Simulation summary

formula; symmetry; case; functional; result; expt.
AgCuHgSiSe4; I-4; -; HSE06; "calculated smallest direct gap 0.845 eV; hole mass (harmonic mean over directions) 0.259 m_e"; -
MgCd2HgTe4; P3m1; -; HISS+SOC; "calculated smallest direct gap 1.164 eV; hole mass (harmonic mean over directions) 0.187 m_e"; -
InGa3N4; R3m; -; WC; calculated smallest direct gap 0.697 eV; In0.25Ga0.75N (alloy, wurtzite, P63mc): band gap = 2.71 eV (film, spectroscopic ellipsometry)
fluorite CaF2; -; -; SCAN; calculated smallest direct gap 8.175 eV; smallest direct gap = 11.7 eV (fluorite, single crystal, Γ15-Γ1 interband transition, above exciton peak, reflection spectra)
CuAlS2; P6_3/mmc; -; vdW-DF-C09; calculated smallest direct gap 1.647 eV; CuAlS2 (chalcopyrite, I-42d): band gap = 3.5 eV (298 K)
LuGaSe2; Pm; -; HSE06; "calculated smallest direct gap 0.756 eV; hole mass (harmonic mean over directions) 0.106 m_e"; -
rock-salt NaBr; Fm-3m; -; HSEsol; calculated smallest direct gap 5.299 eV; band gap = 7.1 eV
MgZn3Se4; Pm; cell parameters taken from MgZn3S4; HSE06; calculated smallest direct gap 3.247 eV; -
KAlC2O6; R-3; -; HSE06; calculated smallest direct gap 7.072 eV; -
InAlAsSb; Pmm2; -3.6% biaxial strain in (100), no Poisson relaxation; r²SCAN0; calculated smallest direct gap 2.022 eV; -
BiGaTeO6; P312; -; HSE06; calculated smallest direct gap 3.726 eV; band gap = 3.49 eV (298 K, UV-vis diffuse reflectance)
SrCaPBr; R3m; -; DSH; calculated smallest direct gap 2.909 eV; -
K2Pt3Te4; Fmmm; -; HSE06; calculated smallest direct gap 1.607 eV; -
Ca3N2; P63/mmc; -; HSE06; calculated smallest direct gap 2.347 eV; Ca3N2 (α, anti-bixbyite, Ia-3): band gap = 1.55 eV
ZnGa2SeSTe2; P1; -; HSE06; calculated smallest direct gap 2.163 eV; -
BaMg3Te4; Pm-3m; -; r²SCANh; calculated smallest direct gap 0.774 eV; -
Na6OTe2; P-3m1; -; DSH; calculated smallest direct gap 3.225 eV; -
TaMnIrAl; F-43m; +0.75% uniaxial strain along [111]; HSE06; "calculated smallest direct gap 1.453 eV; energy relative to the unstrained cell 1.010 meV/atom; uniaxial stress, positive in tension 3.069 GPa"; -
delafossite AgAlO2; R-3m; -; r²SCAN0; calculated smallest direct gap 5.237 eV; -
bismuthinite (Bi2S3); Pnma; +1.5% biaxial strain in the (100) plane, other dimensions held; LDA; calculated smallest direct gap 1.292 eV; Bi2S3 (Pnma): smallest direct gap = 1.7 eV (electrodeposited film)
Ba4Li3AgAs4; Imm2; -; HISS+SOC; calculated smallest direct gap 1.598 eV; -
BaIn2O4; I41/amd; on the lattice of BaAu2O4; r²SCAN+D3(BJ)-ATM; calculated smallest direct gap 2.196 eV; unstrained BaIn2O4 (monoclinic, P21/c): band gap = 2.8 eV (powder, diffuse reflectance)
tetragonal KN3; -; -2% [100] uniaxial strain; evGW0@PBEsol; calculated smallest direct gap 7.569 eV; -
pyrite-type SiN2; -; +1% [111] uniaxial strain; M05; calculated smallest direct gap 7.907 eV; -